Cu3AgPb2Te6 (copper silver lead telluride) (P1), +3% strain applied along the [001] axis; HSE06; V/N 31.4 Å3/atom
Cs2Ca2AsSb (P4mm); HSE06; theoretical lowest direct bandgap 2.412 eV
Na3CrBr6 (sodium chromium bromide) (P-31c), at the lattice parameters of Na3CrCl6; PBE0; largest local magnetic moment (spin contribution) 3.022 μB
Hf2ZrS3Se3 (Cm); HSE06+D3(BJ); theoretical lowest direct bandgap 1.468 eV
Ni-Au-In compound Ni4AuIn (C2/m), at 7.5 GPa; BEEF-vdW; V/N 13.2 Å3/atom
KTlBa2Br6 (potassium thallium barium bromide) (R3); r2SCAN; V/N 42.8 Å3/atom
Mg4CdBeS6 (magnesium cadmium beryllium sulfide) (P2/m); PBEsol; heat of formation -1.14 eV/atom
Pd-Au-Ni compound PdAu5Ni4 (Cmmm); HSE06 (remark: doubtful); heat of formation -0.12 eV/atom
CdTa2O6 (cadmium tantalum oxide) (P42/mnm); PBEsol; crystal density 8.470 g/cm3; mean NN distance 2.013 Å; unit-cell parameter a 4.869 Å; lattice constant c 9.433 Å; average distance from the Cd site to its 6 nearest neighbors 2.288 Å
CdSnS (cadmium tin sulfide) (P3m1); RPA@r2SCAN; heat of formation -0.24 eV/atom
Te2I (C2/m); HSE06+D3; theoretical lowest direct bandgap 1.352 eV
Cr-Pt-Ag compound CrPt2Ag (P4/mmm); LDA; average DOS within approximately ±0.4 eV of the Fermi level 0.747 states/eV per atom; largest local magnetic moment (spin contribution) 1.999 μB
PdAu6Al (I4/mmm); HISS+SOC; theoretical E_gap 0.00 eV
Ag2BaNb2O7 (silver barium niobium oxide) (I4/mmm); r2SCAN; theoretical E_gap 1.53 eV
Hg3CdS2Se2 (R-3m); MACE-MPA-0 (machine-learned potential); V/N 23.0 Å3/atom
beta-Cr2N (P-31m), -0.8% uniaxial strain along [0001]; rMS-RPBEl; average DOS within approximately ±0.2 eV of the Fermi level 1.007 states/eV per atom; strain energy Es 0.177 meV/atom; uniaxial tensile stress (negative in compression) -1.608 GPa
Pt2PSb2Cl (P21); PET-OMat-S (machine-learned potential) (remark: without LO-TO splitting); ω_max(Γ) 320 1/cm
LiAgSr2Te2F2 (P-4m2); DD-r2SCANH; theoretical lowest direct bandgap 3.574 eV
U2TlSe6 (Immm); PBEsol; V/N 25.5 Å3/atom [lab value: volume 26.97 Å³/atom (100 K, diffraction)]
Cu-Ni-Sn compound Cu2Ni3Sn2 (C2/m), at 3 GPa; r2SCAN; average DOS within approximately ±0.2 eV of the Fermi level 0.537 states/eV per atom
Hf2ZrVN4 (hafnium zirconium vanadium nitride) (Pmmm); r2SCAN; unit-cell parameter a 3.194 Å; cell length b 4.486 Å; lattice constant c 6.293 Å; crystal density 10.22 g/cm3; mean NN distance 2.219 Å; minimum distance from V to its nearest neighbors 2.210 Å
fluorite-type SiO2; LDA; theoretical lowest direct bandgap 1.840 eV [lab value: SiO2 (P42/mnm): optical gap 8.75 eV (single crystal, 290 K, optical absorption threshold)]
Au-Ni compound Au3Ni5 (I-4m2), NSP calculation; BLYP (remark: doubtful: it includes the strain energy of another functional's geometry); total energy minus that of the run with ferromagnetic starting moments 37.77 meV per Ni atom
LiTaI6 (C2/m); MGGAC (remark: doubtful); average electron effective mass 1.13 m₀
RuNi2Pt2Pd (P4/mmm); PET-OMat-S (machine-learned potential) (remark: without LO-TO splitting); ω_max(Γ) 233 1/cm
PbSrAsBr (R3m); rev-vdW-DF2; B0 27 GPa
Hg3SSe2 (P3m1), +2% strain applied along the [0001] axis; MACE-MPA-0 (machine-learned potential); strain energy Es 2.017 meV/atom; uniaxial tensile stress (negative in compression) 1.108 GPa
AgCuHgZrS4 (I-4); r2SCAN; crystal density 5.355 g/cm3; mean NN distance 2.381 Å; unit-cell parameter a 5.753 Å; lattice constant c 11.09 Å; average distance from the Zr site to its 4 nearest neighbors 2.434 Å
CdHgZnTe3 (cadmium mercury zinc telluride) (P3m1); LDA; average electron effective mass 0.03 m₀
Nb3TaMo4 (P4/mmm); PBEsol+DMFT; maximum long-time d-shell magnetic moment in the paramagnetic phase 0.082 μB; largest instantaneous d-shell moment m_inst 1.755 μB; QP mass enhancement 1.089
La-Ni-Sn compound La2NiSn (Pnma); r2SCAN; heat of formation -0.67 eV/atom
BaSr3O3 (barium strontium oxide) (Imm2); SevenNet-l3i5 (machine-learned potential); speed of sound (shear waves, polycrystal) 1.742 km s⁻¹; elastic-constant Debye temperature TD 192.1 K